We ran r²SCAN+rVV10 on the (010) surface of Ga2P2HF (Pmn21) and found that its γ_surf is 0.15 J/m^2.
When SrTi8NbGa26AlO5 (I4mm) is calculated with DFT (r2SCAN), the bulk modulus K is 122 GPa.
We ran hybrid DFT (HSE06) on LaH3 (Pm-3m) and found that its net spin moment is 0.00 μB/atom.
When CaSiN2 (P212121) is calculated with an estimate of Ce³⁺'s light (PBEsol ΔSCF and a learned potential's force constants), the estimated Ce³⁺ Stokes shift is 0.27 eV and the estimated PL linewidth of each Ce(III) doublet component at T = 300 K is 217 meV.
We ran DFT (r2SCAN) on Ti9C8 (R-3) and found that its ρ_calc is 4.77 g/cm3, its formation energy with respect to competing phases is -6 meV/atom, its crystal binding energy relative to isolated atoms is 7.06 eV per atom and its density of states at the Fermi energy is 0.19 per eV per atom.
When dilute-limit O incorporation in ScZrN2 (R-3m) is calculated with DFT (r2SCAN), the solution energy of O on the N site is -5.55 eV, the heat of solution of oxygen on the nitrogen sublattice at the solubility limit is 0.36 eV and the O_N defect relaxation volume ΔV_rel is -0.3 Å^3.
When Tl10Sr9O14 (C2/m) is calculated with the study of doping limits (r²SCAN+rVV10, against HSE06's band edges), the p-type doping limit relative to the valence band maximum is 0.50 eV, the n-type doping limit below the conduction band minimum is 0.74 eV and the minimum of the electron and hole doping limits is 0.50 eV.
We ran DFT (r2SCAN) on NbOsSb (P-62m) and found that its calculated band gap Eg is 0.00 eV.
We ran DFT (r2SCAN) on the KCu2H3P2O8F2 (20-3) surface (C2/m) (remark: may be polar) and found that its γ_surf is 0.38 J/m^2.
When Hf7Rh2B11 (Pmmm) is calculated with DFT (r2SCAN), the mean atomic volume is 11.1 A^3/atom.
We ran hybrid DFT (HSE06) on Al2Cr2V2O9 (P-3c1) and found that its net spin moment is 0.00 μB/atom.
When GdZr3N4 (Pm-3m) is calculated with DFT (r2SCAN), the G is 156 GPa and the E-modulus is 382 GPa.
When Cu3PSe2S2 (Pc) is calculated with DFT (r2SCAN), the formation energy per atom is -0.28 eV per atom.
When Li4Cd2Sn2SeS7 (P1) is calculated with hybrid DFT (HSE06), the calculated band gap Eg is 2.81 eV.
When CaAl2S4 (Pnma) is calculated with DFT (r2SCAN), the bulk modulus K is 62 GPa.
We ran HSE06+D3 on Ti6PoS14 (R-3) and found that its formation energy per atom is -1.19 eV per atom.